First-principles data

Formula  Space group  System  Method  V/N [Å³ per atom]  lab value
Al2BiLaO6  R32, no. 155  under biaxial strain of +0.75% in the (0001) plane  DFT-PBE  11  -
ScBiO2S  I4mm  -  revPBE  17  -
W2MoO9  Cmmm  +1.2% biaxial strain in the (001) plane  DFT-PBE  16  -
CdI2-type MgI2  P-3m1  -  PET-OMAD-S+D3(BJ) (machine-learned potential)  31  volume = 34.18 Å³/atom (150 K, diffraction)
SnPbZr2O6  P4/mmm  -  MACE-MPA-0 (machine-learned potential)  15  -
CdI2-type Br2Mg  P-3m1, no. 164  under biaxial strain of -0.5% in the (0001) plane  DFT (LDA)  25  -
Mg6N2PSb  P4/mmm, no. 123  uniaxially strained by -3.6% along [110]  r2SCAN+D4  15  -
Ge2Si  I4/mmm, no. 139  -  optB88-vdW  20  -